Computed values

With r2SCAN, we obtain for InRu<sub>4</sub>Nb<sub>3</sub> (R-3m, No. 166) (+0.75% biaxial strain in the (0001) plane) a lattice parameter a of 4.505 Å, a cell length c of 21.85 Å, a ρ<sub>calc</sub> of 10.35 g/cm³, an average distance from each atom to its closest neighbor of 2.677 Å, a distance from niobium to the closest atom in its first coordination shell of 2.645 Å and a maximum distance from Nb to its first-shell neighbors of 3.191 Å.

With r2SCAN, we obtain for Sn<sub>2</sub>LaCsO<sub>6</sub> (P4/mmm, No. 123) a lattice parameter a of 4.123 Å, a cell length c of 8.222 Å, a ρ<sub>calc</sub> of 7.190 g/cm³ and an average distance from each atom to its closest neighbor of 2.217 Å.

Calculations on BiAuTe (C2/c, No. 15) (+2.4% biaxial strain in the (001) plane) with HSE06 yield a lattice parameter a of 12.46 Å, a cell length b of 4.846 Å, a ρ<sub>calc</sub> of 9.610 g/cm³, an average distance from each atom to its closest neighbor of 2.752 Å, a distance from gold to the closest atom in its first coordination shell of 2.730 Å and a maximum distance from Au to its first-shell neighbors of 3.476 Å.

Calculations on Ga<sub>2</sub>CuPdCa (I-4m2, No. 119) (at 7.5 GPa) with r2SCAN yield a lattice parameter a of 4.036 Å, a cell length c of 10.38 Å, a ρ<sub>calc</sub> of 6.865 g/cm³, an average distance from each atom to its closest neighbor of 2.570 Å, a distance from palladium to the closest atom in its first coordination shell of 2.435 Å and a maximum distance from Pd to its first-shell neighbors of 2.435 Å.

Calculations on Cr<sub>3</sub>B<sub>4</sub> (Immm, No. 71) (-0.8% uniaxial strain along [001]) with r2SCAN yield a lattice parameter a of 2.907 Å, a cell length b of 2.932 Å, a cell length c of 12.88 Å, a ρ<sub>calc</sub> of 6.029 g/cm³, an average distance from each atom to its closest neighbor of 1.913 Å and a distance from chromium to the closest atom in its first coordination shell of 2.117 Å. As measured, Cr3B4 (Immm) has a = 2.949, b = 2.992 Å (powder, X-ray diffraction, on the paper's own axes). As measured, unstrained Cr3B4 (D7b, orthorhombic, Immm) has a density of 5.8 g/cm³ (calculated from the unit cell).

With r²SCAN+rVV10, we obtain for GeSb<sub>6</sub>S<sub>10</sub> (R-3m, No. 166) (-1.5% biaxial strain in the (0001) plane) a lattice parameter a of 3.819 Å, a cell length c of 94.29 Å, a ρ<sub>calc</sub> of 4.701 g/cm³, an average distance from each atom to its closest neighbor of 2.677 Å, a distance from germanium to the closest atom in its first coordination shell of 2.686 Å and a maximum distance from Ge to its first-shell neighbors of 2.686 Å.

Calculations on ordered Hf<sub>1.5</sub>Zr<sub>0.5</sub>C (Pm, No. 6) with r2SCAN yield a lattice parameter a of 5.616 Å, a cell length b of 3.290 Å, a cell length c of 5.713 Å, a ρ<sub>calc</sub> of 10.90 g/cm³, an average distance from each atom to its closest neighbor of 2.264 Å and a β (conventional cell) of 110.1 deg.

Calculations on ordered InP<sub>0.2</sub>As<sub>0.8</sub> (I-4, No. 82) (at 3 GPa) with r2SCAN yield a lattice parameter a of 9.450 Å, a cell length c of 5.977 Å, a ρ<sub>calc</sub> of 5.630 g/cm³, an average distance from each atom to its closest neighbor of 2.565 Å and a mean bond length between the As site and its 4 nearest neighbours of 2.603 Å.

Calculations on Ni<sub>2</sub>VSi (P2<sub>1</sub>/m, No. 11) with r2SCAN yield a lattice parameter a of 4.905 Å, a cell length b of 3.723 Å, a cell length c of 5.198 Å, a ρ<sub>calc</sub> of 7.124 g/cm³, an average distance from each atom to its closest neighbor of 2.339 Å and a β (conventional cell) of 105.3 deg.

With r2SCAN, we obtain for PdHfSi (Pnma, No. 62) (+3% biaxial strain in the (001) plane) a lattice parameter a of 6.760 Å, a cell length b of 3.986 Å, a cell length c of 7.403 Å, a ρ<sub>calc</sub> of 10.42 g/cm³, an average distance from each atom to its closest neighbor of 2.571 Å and a distance from palladium to the closest atom in its first coordination shell of 2.478 Å. In the lab, PdHfSi (Pnma) shows a = 6.57, b = 3.874, c = 7.565 Å (diffraction, on the paper's own axes).

With r2SCAN, we obtain for fcc Ru (-0.5% biaxial strain in the (111) plane) a lattice parameter a of 3.776 Å, a ρ<sub>calc</sub> of 12.47 g/cm³, an average distance from each atom to its closest neighbor of 2.663 Å, a distance from ruthenium to the closest atom in its first coordination shell of 2.663 Å, a maximum distance from Ru to its first-shell neighbors of 2.677 Å and an out-of-plane strain normal to (111) of 0.266 %. Experimentally, unstrained Ru (hcp, P63/mmc) has a density of 12.3 g/cm³ (300 K).

Calculations on Zn<sub>3</sub>Hg<sub>3</sub>Se<sub>4</sub>Te<sub>2</sub> (P3m1, No. 156) with r2SCAN yield a lattice parameter a of 4.294 Å, a cell length c of 21.05 Å, a ρ<sub>calc</sub> of 6.765 g/cm³, an average distance from each atom to its closest neighbor of 2.547 Å, a distance from tellurium to the closest atom in its first coordination shell of 2.633 Å and a maximum distance from Te to its first-shell neighbors of 2.804 Å.

With r2SCAN, we obtain for La<sub>4</sub>As<sub>2</sub>SbBi (P2/m, No. 10) (+1.2% uniaxial strain along [100]) a lattice parameter a of 7.910 Å, a cell length b of 4.502 Å, a cell length c of 7.843 Å, a ρ<sub>calc</sub> of 6.532 g/cm³, an average distance from each atom to its closest neighbor of 3.166 Å and a distance from arsenic to the closest atom in its first coordination shell of 3.121 Å.

Calculations on FeRu<sub>2</sub>V<sub>5</sub> (I4/mmm, No. 139) (-2% uniaxial strain along [001]) with r2SCAN yield a lattice parameter a of 4.179 Å, a cell length c of 11.59 Å, a ρ<sub>calc</sub> of 8.412 g/cm³, an average distance from each atom to its closest neighbor of 2.522 Å, a distance from vanadium to the closest atom in its first coordination shell of 2.510 Å and a maximum distance from V to its first-shell neighbors of 3.014 Å.

Calculations on NiCoMn<sub>5</sub> (R3m, No. 160) (+1% biaxial strain in the (0001) plane) with r2SCAN yield a lattice parameter a of 2.468 Å, a cell length c of 41.81 Å, a ρ<sub>calc</sub> of 8.859 g/cm³, an average distance from each atom to its closest neighbor of 2.424 Å, a distance from cobalt to the closest atom in its first coordination shell of 2.403 Å and a maximum distance from Co to its first-shell neighbors of 2.481 Å.

With r2SCAN, we obtain for C (C2/m, No. 12) (-1% uniaxial strain along [100]) a lattice parameter a of 6.974 Å, a cell length b of 2.516 Å, a cell length c of 4.284 Å, a ρ<sub>calc</sub> of 3.302 g/cm³, an average distance from each atom to its closest neighbor of 1.510 Å and a distance from carbon to the closest atom in its first coordination shell of 1.506 Å. In experiments on unstrained C (graphite, P63/mmc), the density is 2.25 g/cm³ (fibre).

Calculations on Cu<sub>3</sub>SbS<sub>4</sub> (Amm2, No. 38) (Imm2 order) with r2SCAN yield a lattice parameter a of 3.748 Å, a cell length b of 8.303 Å and a cell length c of 9.582 Å.

Calculations on chalcopyrite-type ZnSiP<sub>2</sub> (-0.8% biaxial strain in the (001) plane) with HSE06 yield a lattice parameter a of 5.360 Å, a cell length c of 10.54 Å, a ρ<sub>calc</sub> of 3.409 g/cm³, an average distance from each atom to its closest neighbor of 2.280 Å, a distance from phosphorus to the closest atom in its first coordination shell of 2.250 Å and a maximum distance from P to its first-shell neighbors of 2.369 Å. As measured, unstrained ZnSiP2 (I-42d) has a density of 3.39 g/cm³ (X-ray). As measured, unstrained ZnSiP2 (chalcopyrite, I-42d) has a = 5.4, c = 10.441 Å (298 K).

Calculations on Hf2CAs (P63/mmc) (-1% biaxial strain in the (0001) plane) with r2SCAN yield a lattice parameter a of 3.413 Å, a cell length c of 12.39 Å, a ρ<sub>calc</sub> of 11.79 g/cm³, an average distance from each atom to its closest neighbor of 2.423 Å, a distance from hafnium to the closest atom in its first coordination shell of 2.328 Å and a maximum distance from Hf to its first-shell neighbors of 2.328 Å.

With r²SCAN+D3(BJ), we obtain for W2SnS6 (P3m1) (-3% biaxial strain in the (0001) plane) a lattice parameter a of 3.203 Å, a cell length c of 18.69 Å, a ρ<sub>calc</sub> of 6.785 g/cm³, an average distance from each atom to its closest neighbor of 2.436 Å, a distance from tin to the closest atom in its first coordination shell of 2.485 Å and a maximum distance from Sn to its first-shell neighbors of 2.485 Å.

With HSE06+D3, we obtain for Bi<sub>3</sub>SbS<sub>2</sub>Te<sub>4</sub> (R3m, No. 160) (-3.6% biaxial strain in the (0001) plane) a lattice parameter a of 4.056 Å, a cell length c of 62.82 Å, a ρ<sub>calc</sub> of 7.365 g/cm³, an average distance from each atom to its closest neighbor of 2.923 Å, a distance from tellurium to the closest atom in its first coordination shell of 2.974 Å and a maximum distance from Te to its first-shell neighbors of 3.215 Å.

Calculations on ZnRu<sub>3</sub>Hf<sub>4</sub> (P4/mmm, No. 123) (at 8 GPa) with r2SCAN yield a lattice parameter a of 3.196 Å, a cell length c of 12.83 Å, a ρ<sub>calc</sub> of 13.72 g/cm³, an average distance from each atom to its closest neighbor of 2.764 Å, a distance from ruthenium to the closest atom in its first coordination shell of 2.756 Å and a maximum distance from Ru to its first-shell neighbors of 2.774 Å.

With r2SCAN, we obtain for SnZrNi<sub>2</sub>O<sub>6</sub> (R3, No. 146) (no spin) a lattice parameter a of 5.157 Å, a cell length c of 14.27 Å, a ρ<sub>calc</sub> of 6.414 g/cm³ and an average distance from each atom to its closest neighbor of 2.029 Å.

Calculations on TiNb<sub>4</sub>C<sub>3</sub> (P6<sub>3</sub>/mmc, No. 194) (at 16 GPa) with r2SCAN yield a lattice parameter a of 3.069 Å, a cell length c of 24.45 Å, a ρ<sub>calc</sub> of 7.585 g/cm³, an average distance from each atom to its closest neighbor of 2.258 Å, a distance from niobium to the closest atom in its first coordination shell of 2.140 Å and a maximum distance from Nb to its first-shell neighbors of 2.203 Å.